Computed values

We ran optB88-vdW on Ba2Cu3O4Cl2 in I4/mmm, No. 139 and found that its volume is 19.4 Å³ per atom. In the lab, Ba2Cu3O4Cl2 (I4/mmm) shows a volume of 19.10 Å³/atom (diffraction). When B2 cobalt aluminide in Pm-3m, No. 221 is calculated with revTPSS, the elastic constant C33 is 340 GPa, the elastic constant C44 is 162 GPa and the elastic constant C66 is 162 GPa. We ran SCAN on cotunnite-type SrH2 in Pnma and found that its formation energy is -0.65 eV per atom. When it is measured, the formation enthalpy is -177 kJ/mol (α, PbCl2 type, 298 K). We ran BLYP on FeCr2O4 in Fd-3m and found that its spin moment of Fe is 3.12 μB and its spin moment of Cr is 2.41 μB. We ran PBE on CdCl2-type manganese chloride (remark: in its own antiferromagnetic order) and found that its net magnetic moment is 0.00 μB per atom. When rock-salt PbTe in Fm-3m is calculated with AM05, the formation energy is -0.37 eV per atom. As measured, it has a formation enthalpy of -70.6 kJ/mol (at 298 K). When Ni3Ti-type TiPd3 is calculated with rVV10, the volume is 15.4 Å³ per atom. Experiment gives TiPd3 (Pm-3m) a volume of 13.94 Å³/atom (diffraction). When hcp Cd in P63/mmc is calculated with MS2, the lattice constant a is 2.945 Å and the lattice constant c is 5.567 Å. Measurements on it find a = 2.98, c = 5.63 Å (hcp, 298 K). We ran optB88-vdW on 1T-nickel ditelluride and found that its lattice constant a is 3.896 Å and its lattice constant c is 5.336 Å. When NiTe2 (P-3m1) is measured, a = 3.86, c = 5.28 Å (C6). We ran rev-vdW-DF2 on cubic rubidium tetrahydroborate in F-43m, No. 216 and found that its bulk modulus is 15 GPa. In the lab, RbBH4 (Fm-3m) shows a bulk modulus of 14.5 GPa. When zirconium triselenide in P2_1/m, No. 11 is calculated with r²SCAN+rVV10, the volume is 24.1 Å³ per atom. In experiments on it, the volume is 23.74 Å³/atom (diffraction). When hauerite (manganese disulfide) in Pa-3, No. 205 is calculated with r²SCAN+rVV10, the cohesive energy is 3.94 eV per atom.